First-principles data

| formula | symmetry | case | functional | remark | result | expt. |
|---|---|---|---|---|---|---|
| orthorhombic ordered Zr₀.₂₅Ti₀.₇₅Si | Pmmm, No. 47 | - | LAK | doubtful: it includes the strain energy of another functional's geometry | E_f -0.4 eV per atom | - |
| tetragonal Bi₂GeS₂Te₂ | I-4m2, No. 119 | - | DFT-r2SCAN | - | volume 30 Å³ per atom | - |
| monoclinic Cu₅Gd₃In₂Se₈ | Cm, No. 8 | - | PBE+U | - | largest on-site spin moment 6.870 μB | - |
| In3GaAsSb3 | Pmm2 | on the lattice of In3GaPSb3 | DFT-PBE | - | ⟨dNN⟩ 2.729 Å; average nearest-neighbor distance at the 4-coordinate As site 2.643 Å | - |
| tetragonal Ge₂SrZn₂ | I4/mmm, No. 139 | ε_biax = -2% in the (001) plane | SevenNet-0 (machine-learned potential) | - | total energy per atom referenced to zero strain 2.803 meV per atom; average in-plane stress (tensile positive) -1.074 GPa | - |
| wurtzite GaSb | P63mc | - | DFT-PBE | without LO-TO splitting | maximum zone-center phonon frequency (no LO-TO splitting) 213 1/cm | GaSb (F-43m): highest zone-centre phonon = 226 cm⁻¹ (by Raman scattering, on a bulk sample) |
| vacancy-ordered double perovskite cesium hexachloroplatinate | - | - | GLLB-SC | - | calculated Eg 3.6 eV | optical gap = 2.16 eV (powder) |
| rock-salt niobium carbide | Fm-3m, No. 225 | ε_biax = -1.5% in the (111) plane | MACE-MPA-0 (machine-learned potential) | without LO-TO splitting | maximum zone-center phonon frequency (no LO-TO splitting) 452 1/cm | unstrained NbC (Fm-3m): zone-centre TO phonon = 17 THz (zone-centre optical mode, TO and LO not distinguished) |